{"formula": "ZnBi2Te4", "sg": "R3m, no. 160", "xc": "r²SCAN+rVV10", "energy of exfoliation [meV/Å²]": 23.2}
{"formula": "RhCuTe", "sg": "P4/nmm, no. 129", "xc": "r²SCAN+rVV10", "bulk modulus B [GPa]": 142}
{"formula": "MnF3", "sg": "C2/c, no. 15", "xc": "r²SCAN+U", "density ρ [g cm⁻³]": 3.67, "observed": "density = 3.701 g/cm³ (monoclinic, VF3 type, powder, 291 K, X-ray diffraction)"}
{"formula": "NbNd3O7", "sg": "Cmcm, no. 63", "xc": "hybrid DFT (HSE06)", "remark": "4f moments left out", "magnetization M [μ_B/atom]": 0.00}
{"formula": "CsKAg2Te2", "sg": "P-3m1", "xc": "hybrid DFT (HSE06)", "calculated energy band gap [eV]": 1.45}
{"formula": "HeAlF3", "sg": "Pm-3m, no. 221", "xc": "G0W0 with the Bethe-Salpeter equation (from r²SCAN)", "energy of the lowest-lying direct excitonic state at the G₀W₀+BSE level [eV]": 13.60, "calculated excitonic binding energy entering the optical bandgap [eV]": 2.11}
{"formula": "HgAgAsSe3", "sg": "Cc, no. 9", "xc": "r²SCAN+rVV10", "density ρ [g cm⁻³]": 6.99, "signed distance to the hull of all other phases (positive above) [meV atom⁻¹]": 1, "cohesive energy (E_coh) [eV per atom]": 2.69}
{"formula": "FeMnKS3", "sg": "C2221, no. 20", "xc": "r²SCAN+rVV10", "cell volume per atom [Å3/atom]": 22.9}
{"formula": "BaGeOTeS", "sg": "P212121, no. 19", "xc": "HSE06+D3", "formation energy from the elements [eV per atom]": -1.61}
{"formula": "FeRb2IO6", "sg": "Fm-3m, no. 225", "xc": "r²SCAN+rVV10", "magnetization M [μ_B/atom]": 0.00}
{"formula": "Li2CsCl3", "sg": "Pbcn, no. 60", "xc": "r²SCAN+rVV10", "magnetization M [μ_B/atom]": 0.00}
{"formula": "MnRbF3", "sg": "P63/mmc, no. 194", "xc": "r²SCAN+U", "cell volume per atom [Å3/atom]": 15.9}
{"formula": "Mg3PoSe2", "sg": "I-4m2, no. 119", "xc": "r²SCAN+rVV10", "cell volume per atom [Å3/atom]": 29.1}
{"formula": "BeIr2LaSi", "sg": "P4/nmm, no. 129", "xc": "DFT (PBE)", "density ρ [g cm⁻³]": 11.01, "signed distance to the hull of all other phases (positive above) [meV atom⁻¹]": 16, "cohesive energy (E_coh) [eV per atom]": 6.26, "density of states at the Fermi level [per eV per atom]": 0.40}
{"formula": "VRbF4", "sg": "P4/mbm, no. 127", "xc": "DFT (r2SCAN)", "remark": "the magnetic order is undecided", "magnetization M [μ_B/atom]": 0.33}
{"formula": "Ga4PdSc", "sg": "Cmcm, no. 63", "xc": "DFT (r2SCAN)", "density ρ [g cm⁻³]": 6.99, "signed distance to the hull of all other phases (positive above) [meV atom⁻¹]": 38, "cohesive energy (E_coh) [eV per atom]": 3.77, "density of states at the Fermi level [per eV per atom]": 0.25}
{"formula": "AgPbTe2", "sg": "Fd-3m", "xc": "r²SCAN+rVV10", "cell volume per atom [Å3/atom]": 28.5}
{"formula": "CrBaTeO6", "sg": "Cc, no. 9", "case": "double counting: following, kelvin: 600", "xc": "PBEsol+DMFT at 600 K", "relative spectral weight of the magnetic ions at the poorer edge of that gap [%]": 72}
{"formula": "NiVO5P", "sg": "C2/c, no. 15", "xc": "r²SCAN+U", "formation energy from the elements [eV per atom]": -2.26}
{"formula": "Be2NiCr2", "sg": "I4/mmm, no. 139", "xc": "DFT (r2SCAN)", "magnetization M [μ_B/atom]": 0.00}
{"formula": "C3O3N3Cl3", "sg": "C2/c", "xc": "r²SCAN+D4", "cell volume per atom [Å3/atom]": 15.8}
{"formula": "Co2Cs3O5", "sg": "P1, no. 1", "xc": "r²SCAN+U", "formation energy from the elements [eV per atom]": -1.36}
{"formula": "CuCsSe", "sg": "Cmce, no. 64", "xc": "r²SCAN+rVV10", "density ρ [g cm⁻³]": 5.20, "signed distance to the hull of all other phases (positive above) [meV atom⁻¹]": 31, "cohesive energy (E_coh) [eV per atom]": 3.34}
{"formula": "rutile-type PdF2", "xc": "PBE0", "cell volume per atom [Å3/atom]": 14.2, "observed": "volume = 13.87 Å³/atom (diffraction)"}
{"formula": "ReCsF6", "sg": "R-3m, no. 166", "xc": "DFT (PBE)", "magnetization M [μ_B/atom]": 0.25}
{"formula": "LaHBr2", "sg": "P63/mmc, no. 194", "xc": "HSE06+D3", "calculated Eg^dir [eV]": 4.85, "density ρ [g cm⁻³]": 5.16, "signed distance to the hull of all other phases (positive above) [meV atom⁻¹]": -42}
{"formula": "MnCoDy2O6", "sg": "P21/m, no. 11", "xc": "DFT (r2SCAN)", "remark": "4f moments left out", "largest atom-resolved magnetic moment [μB]": 2.62, "μ0M [T]": 0.00, "energetic preference for ferromagnetism over the lowest-lying alternative ordering [meV per magnetic atom]": -6}
{"formula": "Li2CrO4", "sg": "Fd-3m", "xc": "hybrid DFT (HSE06)", "calculated Eg^dir [eV]": 3.63}
{"formula": "ReW3B2", "sg": "Fmm2, no. 42", "case": "nonmagnetic calculation", "xc": "DFT (r2SCAN)", "bulk modulus B [GPa]": 361}
{"formula": "PdNiRb2F6", "sg": "P4/mmm, no. 123", "case": "element: Pd", "xc": "r²SCAN+U+V", "average linear-response Hubbard U (r2SCAN) [eV]": 5.20, "average metal–ligand intersite Hubbard V from linear response (r2SCAN) [eV]": 1.57}
{"formula": "FeNi2LiO4", "sg": "Pmm2, no. 25", "xc": "r²SCAN+U", "largest atom-resolved magnetic moment [μB]": 3.92, "μ0M [T]": 0.00, "energetic preference for ferromagnetism over the lowest-lying alternative ordering [meV per magnetic atom]": -118}
{"formula": "NaTiVO4", "sg": "P21", "xc": "r²SCAN+U", "formation energy from the elements [eV per atom]": -2.74}